{"compound": "BaMg₄SiSn₂", "space_group": "P4/mmm", "method": "HSE12", "cell volume per atom [Å³/atom]": 26}
{"compound": "NaCl-type OSr", "experimental value": "volume = 17.01 Å³/atom (diffraction)", "method": "MACE-MPA-0 (machine-learned potential)", "cell volume per atom [Å³/atom]": 18}
{"compound": "Mo₂Se₈Zr", "space_group": "P-3m1", "method": "r2SCAN+D3(BJ)", "ΔHf [eV/atom]": -0.4}
{"compound": "Cu₃Hg₂Pt", "space_group": "P-3m1", "method": "PET-OMat-S (machine-learned potential)", "K0 [GPa]": 123}
{"compound": "As₄Cd₂SiSn", "space_group": "I-42m", "system": "under uniaxial strain of +3.6% in the [100] direction, other dimensions fixed", "method": "DFT-PBEsol", "remark": "without LO-TO splitting", "top zone-centre optical mode [1/cm]": 364}
{"compound": "BeNaP", "space_group": "P-6m2", "method": "HLE17", "hole effective mass (harmonic mean over directions) [m_e]": 0.729}
{"compound": "Hf₃Se₂", "space_group": "I4/mmm", "method": "DFT (LDA)", "ΔHf [eV/atom]": -1.0}
{"compound": "AlBaMgSn₂", "space_group": "I-4m2", "method": "DFT (LDA)", "density of states N(E) averaged over approximately EF ± 0.2 eV [states/eV per atom]": 0.410}
{"compound": "brookite O₂Ti", "space_group": "Pbca", "system": "under uniaxial strain of +1.6% in the [001] direction, other dimensions fixed", "experimental value": "unstrained O2Ti (brookite, Pbca): band gap = 3.2 eV", "method": "r2SCAN+D3(BJ)-ATM", "computed bandgap energy [eV]": 2.8}
{"compound": "CdHgMgS₃", "space_group": "Cm", "method": "DFT-r2SCAN", "remark": "without LO-TO splitting", "top zone-centre optical mode [1/cm]": 341}
{"compound": "CaCu2P", "space_group": "I-4m2", "method": "DFT-PBEsol", "density of states N(E) averaged over approximately EF ± 0.2 eV [states/eV per atom]": 0.489, "average Fermi velocity [10⁵ m/s]": 3.930, "modulus of rigidity (Hill average) [GPa]": 23.31, "modulus of elasticity (Hill average) [GPa]": 63.99, "orientationally averaged unscreened plasma frequency [eV]": 3.686, "in-plane Drude plasma frequency [eV]": 3.345}
{"compound": "Co₂ScSn", "space_group": "Fm-3m", "system": "P = 10 GPa", "experimental value": "Co2ScSn (Fm-3m) at ambient pressure: saturation moment per atom = 0.255 μB (at 4.2 or 5 K)", "method": "DFT-HSE06", "magnetic moment per atom [μB per atom]": 0.7}
{"compound": "monoclinic O₃W", "space_group": "P2₁/c", "system": "+2% uniaxial deformation along [010]", "experimental value": "O3W (P21/c): band gap = 2.8 eV (n-type)", "method": "DFT-r2SCAN", "remark": "doubtful: the cells may differ in a second way, such as a distortion that only some of them made, so their differences needn't come from the stated change", "computed bandgap energy [eV]": 2.2}
{"compound": "CaHfSb₂", "space_group": "Cm", "method": "SG4", "density of states N(E) averaged over approximately EF ± 0.4 eV [states/eV per atom]": 0.319}
{"compound": "MnV2S4", "space_group": "P-1", "method": "SevenNet-0 (machine-learned potential)", "remark": "not the ground state", "K0 [GPa]": 47}
{"compound": "In3Te4", "space_group": "R-3m", "system": "-0.75% uniaxial strain along [1-100]", "method": "rVV10", "cell volume per atom [Å³/atom]": 32}
{"compound": "IMgSbSe₂", "space_group": "C2/m", "system": "under uniaxial strain of +1.6% in the [100] direction, other dimensions fixed", "method": "DFT-PBEsol", "remark": "without LO-TO splitting", "top zone-centre optical mode [1/cm]": 273}
{"compound": "Au₂SnSrZn", "space_group": "I-4m2", "method": "DFT-HSE06", "remark": "without LO-TO splitting", "top zone-centre optical mode [1/cm]": 152}
{"compound": "MoNb₂Ta₄", "space_group": "Cmmm", "method": "RPA@r2SCAN", "formation energy referenced to the P6/mmm phases of Ta₄Nb₃ and Ta₄Mo₃ [meV/atom]": -0.136}
{"compound": "Al₂In₄P₃Sb₃", "space_group": "P3m1", "system": "+0.8% uniaxial deformation along [11-20]", "method": "DFT-r2SCAN", "cell parameter a [Å]": 4.313, "unit-cell edge length c [Å]": 21.14, "density [g/cm³]": 4.710, "average distance from each atom to its closest neighbor [Å]": 2.574, "d_min(Al–first shell) [Å]": 2.364, "longest Al bond length in the first coordination shell [Å]": 2.670}
{"compound": "SrSnO3", "space_group": "Imma", "experimental value": "SrSnO3 (Pnma): volume = 13.07 Å³/atom (diffraction)", "method": "r2SCAN+D3(BJ)", "cell volume per atom [Å³/atom]": 13}
{"compound": "GeP₄SnZn₂", "space_group": "I-4", "method": "AM05", "cell volume per atom [Å³/atom]": 21}
{"compound": "Ca₃MoO₆", "space_group": "R-3", "method": "DFT (LDA)", "me* [m_e]": 1.55}
{"compound": "BaBr₆Ge₂", "space_group": "C2/m", "method": "evGW0@r2SCAN", "computed minimum direct band gap [eV]": 4.105}
{"compound": "AlAuSeTe", "space_group": "I2₁2₁2₁", "method": "DFT-r2SCAN", "density [g/cm³]": 6.546, "average distance from each atom to its closest neighbor [Å]": 2.527, "cell parameter a [Å]": 6.093, "unit cell dimension b [Å]": 6.218, "unit-cell edge length c [Å]": 11.53, "mean bond length between the Au site and its 4 nearest neighbours [Å]": 2.713}
{"compound": "L12 CdPt₃", "method": "HISS", "remark": "doubtful", "average Fermi velocity [10⁵ m/s]": 5.285}
{"compound": "SbSeY₂", "space_group": "C2/m", "method": "DFT-PBEsol", "density of states N(E) averaged over approximately EF ± 0.4 eV [states/eV per atom]": 0.374, "maximum zone-centre phonon frequency ω_max of the modelled cell [1/cm]": 212.4}
{"compound": "AlAsGa₅N₅", "space_group": "P3m1", "method": "DFT-r2SCAN", "cell volume per atom [Å³/atom]": 13}
{"compound": "Cl₆GeK₂Zn", "space_group": "R3", "system": "+3% equibiaxial strain in (10-10), other strain components zero", "method": "PET-OMAD-S (machine-learned potential)", "strain energy per atom [meV/atom]": 2.768, "mean biaxial stress (tension positive) [GPa]": 0.464}
{"compound": "Mg2Pb2SnS5", "space_group": "R3m", "system": "at 4 GPa", "method": "DFT-HSE06", "computed minimum direct band gap [eV]": 1.106}
{"compound": "As₂HfIr₂Zr", "space_group": "P-4m2", "method": "DFT-PBEsol", "remark": "without LO-TO splitting", "top zone-centre optical mode [1/cm]": 243}
{"compound": "Cd₂SnTe₅Zn₂", "space_group": "R3m", "method": "DFT (LDA)", "hole effective mass (harmonic mean over directions) [m_e]": 0.452}